1. monoclinic AlIn2ScN4 (space group C2/m), neutral nitrogen interstitial (N_i), 32-atom simulation cell: PBEsol maximum host-atom displacement 0.676 Å
2. monoclinic SnGeSi2O8 (space group Pm): PBE hole effective mass (harmonic mean over directions) 1.563 m₀, formation energy referenced to the Pmn21 phases of GeSiO4 and SnSiO4 17.68 meV/atom
3. tetragonal CuAgMg2As2 (space group P-4m2), (001) slab, 19.9 Å thin film: PBE DOS near EF (about ±0.2 eV) 0.083 states/eV per atom
4. cubic TiZrSrBaO6 (space group F-43m): rigid-ion Morse (force field) (remark: doubtful: the cell and its end members may not have kept one structure) formation energy referenced to the I4mm phases of BaSrTi2O6 and BaSrZr2O6 -7.575 meV/atom
5. cubic RbCs3O2 (space group Pn-3m): MACE-MPA-0 (machine-learned potential) cell volume per atom 31 Å^3/atom
6. orthorhombic Mo2WSi6 (space group C222): PET-MAD-S 1.6 (machine-learned potential) cell volume per atom 13 Å^3/atom
7. tetragonal TaTiSr2O6 (space group P4/mmm): PBEsol unit-cell edge length a 3.968 Å, c-axis lattice parameter 7.934 Å
8. Pb2TeSe, sheet: r2SCAN (remark: doubtful: it includes the strain energy of another functional's geometry) mixing enthalpy ΔH_mix with respect to PbSe and PbTe in the same 2D structure 25.12 meV/atom
9. SnGe7Si2 (space group Cm), As substituting for Ge (site 4 of 7), 1 in 21: PBEsol unit-cell edge length a 7.010 Å, cell parameter along the b axis 4.047 Å, c-axis lattice parameter 16.68 Å, average nearest-neighbor distance at the 4-coordinate dopant site 2.516 Å, ΔV/V (per-atom volumes) 0.594 %
10. orthorhombic AlB2N2P (space group Imm2), (100) slab, 4.0 Å thin film: r2SCAN electron work function 4.6 eV
11. monoclinic MoTe2 (space group P21/m): r2SCAN+D3(BJ) average interlayer distance d 6.945 Å
12. PbSb2O6-type CaSb2O6 (space group P-31m), (11-20) surface, 5.3 Å film: PBE (remark: doubtful: it includes the strain energy of another functional's geometry) surface formation energy 1.2 J/m²
13. rhombohedral AlGaSb2 (space group R3m), zinc replacing aluminum (Zn_Al), 1/7 substitution: PBE (remark: doubtful: it includes the strain energy of another functional's geometry) ΔE_sub 0.5 eV
14. Mg2Pb (space group Fm-3m): r2SCAN unit-cell edge length a 6.820 Å [lab value: a = 6.8 Å (CaF2 type)]
15. Sn3Si5 (space group P-43m): PBEsol unit-cell edge length a 5.847 Å
16. tetragonal CuPdLa2Sb4 (space group P-4m2): PBEsol unit-cell edge length a 4.416 Å, c-axis lattice parameter 10.01 Å
17. Mg6AlSn (space group P-6m2): PBEsol DOS near EF (about ±0.4 eV) 0.426 states/eV per atom
18. cubic Mn4NbTa (space group F-43m), neutral manganese-on-niobium antisite defect (Mn_Nb), 24-atom simulation cell: optB88-vdW (remark: doubtful) cell spin magnetic moment 2.333 μ_B
19. monoclinic CuSrBaO3 (space group C2/m), (100) slab, 19.5 Å thin film: PBE (remark: doubtful) electron work function 2.0 eV
20. orthorhombic NiPtV (space group Imm2), (010) slab, 5.5 Å thin film: PBE average nearest-neighbor distance ⟨dNN⟩ 2.517 Å, separation of the film's two opposite outermost atomic planes 3.699 Å, shortest nearest-neighbor distance 2.494 Å
21. TiSSe, chlorine replacing sulfur (Cl_S) in a sheet, 1/12 substitution: PET-OMat-S (machine-learned potential) ΔE_sub -0.9 eV
22. orthorhombic MoW5 (space group Cmmm): PBE DOS near EF (about ±0.4 eV) 0.504 states/eV per atom
23. trigonal Sb3In2 (space group P-3m1), (10-11) slab, 7.1 Å thin film: PBE DOS near EF (about ±0.2 eV) 0.277 states/eV per atom
24. NiAl3 (space group C2/m), (010) surface, 6.9 Å film: PBE (remark: doubtful: it includes the strain energy of another functional's geometry) surface formation energy 1.1 J/m²
25. zinc blende ZnS (space group F-43m): SevenNet-0 (machine-learned potential) G_Hill 31.68 GPa, E_Hill 82.80 GPa, elastic constant C11 98.60 GPa, elastic constant C12 57.90 GPa, elastic constant C44 42.62 GPa, ν_VRH 0.307 [lab value: shear modulus = 33 GPa (cubic, polycrystal, 293 K), Young's modulus = 74 GPa (polycrystal, standard CVD), C11 = 104.6 GPa (zincblende, 300 K), C12 = 65.3 GPa (single crystal, 300 K), C44 = 46.13 GPa (cubic, single crystal, 298 K, constant E), Poisson's ratio = 0.29 (sphalerite, CVD material)]
26. rhombohedral Zn2STe (space group R3m), (11-20) slab, 6.2 Å thin film: HSE06@PBE EA 3.4 eV
27. trigonal Hf2P2S (space group P-3m1), (11-20) slab, 7.5 Å thin film: PBEsol surface formation energy 0.7 J/m²
28. rhombohedral Ga2TeSe (space group R3m), 2D sheet, 3 monolayers: revPBE+D3(BJ) computed band gap Eg 0.6 eV [lab value: GaTe0.5Se0.5 (alloy, monoclinic, C2/m): band gap = 1.8 eV (nanostructure, photoluminescence)]
29. trigonal GaSb (space group P3m1), neutral antimony monovacancy (V_Sb), 36-atom simulation cell, Sb-rich chemical potentials: PBE (remark: doubtful: it includes the strain energy of another functional's geometry) defect formation energy 2.0 eV
30. monoclinic Ge2SnSi3N8 (space group Cm): PBE cell volume per atom 10 Å^3/atom
31. trigonal GaScS3 (space group P3m1): PBE+D3(BJ) heat of formation -1.4 eV per atom
32. tetragonal Re2Na2AsP (space group P4mm), neutral rhenium monovacancy (V_Re), +3% biaxial (001) strain, 24-atom supercell, elemental reference states: PET-OMAD-S (machine-learned potential) defect formation energy 0.1 eV